Simulation summary

trigonal ordered Na₀.₅Li₂.₅Sb in #156 by GW (G0W0 from PBE) → calculated E_gap 1.3 eV
TiTaRu2 in Fm-3m by PBE → VRH Poisson's ratio 0.358, polycrystalline longitudinal sound velocity 5.327 km/s, S-wave velocity of the polycrystalline material 2.503 km/s, θ_D from the mean sound velocity 337.8 K
rhombohedral MgGeN₂ in #166 by LDA (remark: doubtful: it includes the strain energy of another functional's geometry) → E − E(Pna21) 171.8 meV atom⁻¹
cubic ZnAgCd₂ in #225 by PBE → lowest optical phonon frequency at Γ (imaginary shown as negative) 86.36 cm^-1
GaInAsBi in P3m1 by LDA → volume per atom 29 Å3/atom
rhombohedral ordered Cd₀.₅Zn₀.₅SnO₃ in #146 by WC → electron effective mass m* 0.17 m0
monoclinic PdLaKO₃ in #12 by PBE → calculated direct band gap 0.817 eV
monoclinic ordered GeS₀.₂₅Se₀.₅Te₀.₂₅ in #6 by MS2 → harmonic mean of the directional hole effective masses 0.319 m0
tetragonal W₂Ta₃C₅ in #139, biaxially strained by -1.6% in the (001) plane by PBE → lattice parameter along the a axis 3.086 Å, c 22.38 Å, D_calc 15.12 g/cc, average nearest-neighbor distance ⟨d_NN⟩ 2.183 Å, minimum first-shell distance around W 2.183 Å, longest W bond length in the first coordination shell 2.260 Å
trigonal ordered Hf₀.₅Zr₀.₅N in #156 by r2SCAN (remark: doubtful: it includes the strain energy of another functional's geometry) → E_form -2.0 eV/atom
rhombohedral PbSi₅N₈ in #166, biaxially strained by +3% in the (0001) plane by r2SCAN (remark: without LO-TO splitting) → ω_max(Γ) 835 cm^-1
cubic CdNiNd₄ in #216 by PBE → lattice parameter along the a axis 13.94 Å; vs experiment: a = 13.84 Å (Guinier powder X-ray diffraction)
V3C2F in P-4m2 by r2SCAN → density of electronic states g(E) within roughly 0.2 eV on either side of the Fermi level 0.555 states/eV per atom, spin polarization around the Fermi energy 6.20 %, largest local magnetic moment (spin contribution) 1.264 μB
rhombohedral MoRuN₂ in #166, 6 GPa by r2SCAN → change in cell volume -1.705 %
tetragonal AlSc₂YN₄ in #139 by vdW-DF → electron effective mass m* 0.28 m0
orthorhombic Ir₃RuO₈ in #65 by PBE → calculated E_gap 0.0 eV
tetragonal Ni₆CoPt in #123 by r2SCAN → calculated E_gap 0.0 eV
L10 FeNi in #123, biaxially strained by +3% in the (100) plane by BLYP (remark: without LO-TO splitting) → ω_max(Γ) 239 cm^-1
KPtS6I in P312, +0.75% biaxial strain in the (10-10) plane by PBE (remark: doubtful: the gap is so narrow that the bands may be crossed or inverted) → calculated E_gap 0.1 eV
tetragonal ordered Hf₀.₂₅Zr₀.₇₅Se₂ in #115 by r2SCAN → E_form -1.3 eV/atom
rhombohedral ordered In₀.₅Al₀.₅N in #160 by PBE+D3 → electron effective mass m* 0.12 m0
trigonal AlIn₂As₃ in #156 by PBEsol → compression modulus 61 GPa
trigonal In₃B₃P₅As in #156 by PBE → lattice parameter along the a axis 3.695 Å, c 19.14 Å, D_calc 4.451 g/cc, average nearest-neighbor distance ⟨d_NN⟩ 2.194 Å
antiperovskite CdCNi₃ in #221 by LDA → volume per atom 11 Å3/atom
tetragonal TeSe₃ in #123, uniaxial strain ∥ [001]: +1.6% by PBEsol → volume per atom 24 Å3/atom
tetragonal ordered Ga₀.₅Al₀.₅As in #115 by GFN1-xTB (tight binding) → volume per atom 23 Å3/atom
trigonal In₂CS in #156 by PBE → E_form 0.2 eV/atom
orthorhombic Ta₃HfO₈ in #65 by PBE (remark: doubtful: it includes the strain energy of another functional's geometry) → E_form -2.6 eV/atom
tetragonal Sn₂LaKO₆ in #123, uniaxial [001] strain of +2%, laterally clamped by PBE+D3(BJ) → calculated direct band gap 1.778 eV
zinc-blende InSb by PBEsol → lattice parameter along the a axis 6.522 Å, D_calc 5.665 g/cc, average nearest-neighbor distance ⟨d_NN⟩ 2.824 Å, minimum first-shell distance around In 2.824 Å, longest In bond length in the first coordination shell 2.824 Å; vs experiment: a = 6.479 Å (zincblende), density = 5.7751 g/cm³ (zincblende, 300 K)
Al4SbAs3 in P3m1 by GFN1-xTB (tight binding) → volume per atom 23 Å3/atom
orthorhombic ZrSi in #65, relaxed from Cmmm by PBEsol → density of electronic states g(E) within roughly 0.4 eV on either side of the Fermi level 0.516 states/eV per atom